1. In4S3Se (Pm-3m): PET-MAD-S 1.6 (machine-learned potential) GH 23.73 GPa, aggregate Young's modulus Y (VRH) 62.37 GPa, highest Γ-point phonon frequency of the simulation cell 173.4 cm-1, Voigt-Reuss-Hill Poisson ratio ν_VRH 0.314, longitudinal wave speed cL in a polycrystal 3.925 km s⁻¹, transverse wave speed cT in a polycrystalline solid 2.043 km s⁻¹
2. Al5Ni (P2/m): EAM (force field) GH 36.76 GPa, aggregate Young's modulus Y (VRH) 97.92 GPa, Voigt-Reuss-Hill Poisson ratio ν_VRH 0.332, longitudinal wave speed cL in a polycrystal 6.342 km s⁻¹, transverse wave speed cT in a polycrystalline solid 3.181 km s⁻¹, θD from the mean sound velocity 433.1 K
3. diamond cubic elemental silicon: PBE GH 62.69 GPa, aggregate Young's modulus Y (VRH) 152.3 GPa, elastic stiffness constant C11 153.2 GPa, elastic stiffness constant C12 56.79 GPa, elastic stiffness constant C44 74.76 GPa, Voigt-Reuss-Hill Poisson ratio ν_VRH 0.214; vs experimental value: shear modulus 66.2 GPa, Young's modulus 162 GPa, C11 166 GPa (single crystal, 300 K), C12 64 GPa (single crystal, 300 K), C44 79.5 GPa (diamond cubic, single crystal, 300 K, picosecond acoustics phonon imaging), Poisson's ratio 0.28 (diamond cubic, 300 K, (100) orientation)
4. Pb3Se4Sn (Pm-3m): PBEsol (remark: doubtful: the result may have an error that comes from the set-up or the analysis) GH 29.90 GPa, aggregate Young's modulus Y (VRH) 75.93 GPa, Voigt-Reuss-Hill Poisson ratio ν_VRH 0.270, longitudinal wave speed cL in a polycrystal 3.472 km s⁻¹, transverse wave speed cT in a polycrystalline solid 1.950 km s⁻¹, θD from the mean sound velocity 213.1 K
5. Fe2Cu4PtNi (Amm2): PET-OMat-S (machine-learned potential) GH 54.66 GPa, aggregate Young's modulus Y (VRH) 147.1 GPa, highest Γ-point phonon frequency of the simulation cell 250.2 cm-1, energy relative to the composition-weighted average of Fe6PtNi and Cu6PtNi in their P-6m2 forms 42.48 meV/atom, Voigt-Reuss-Hill Poisson ratio ν_VRH 0.345, longitudinal wave speed cL in a polycrystal 4.721 km s⁻¹
6. TaNbB4 (Immm): SevenNet-l3i5 (machine-learned potential) GH 150.5 GPa, aggregate Young's modulus Y (VRH) 386.1 GPa, highest Γ-point phonon frequency of the simulation cell 779.9 cm-1, energy relative to the composition-weighted average of TaB2 and NbB2 in their P6/mmm forms -2.222 meV/atom, Voigt-Reuss-Hill Poisson ratio ν_VRH 0.283, longitudinal wave speed cL in a polycrystal 7.266 km s⁻¹
7. FeNiPt (P3m1): PET-OMat-S (machine-learned potential) GH 84.04 GPa, aggregate Young's modulus Y (VRH) 220.3 GPa, elastic stiffness constant C11 333.4 GPa, elastic stiffness constant C12 143.2 GPa, elastic stiffness constant C13 112.0 GPa, elastic stiffness constant C33 345.9 GPa
8. As2NbPSbTa (Cm): PET-OMat-S (machine-learned potential) GH 73.65 GPa, aggregate Young's modulus Y (VRH) 181.2 GPa, highest Γ-point phonon frequency of the simulation cell 301.9 cm-1, energy relative to the composition-weighted average of TaNbAs2P2 and TaNbAs2Sb2 in their Cm forms 14.17 meV/atom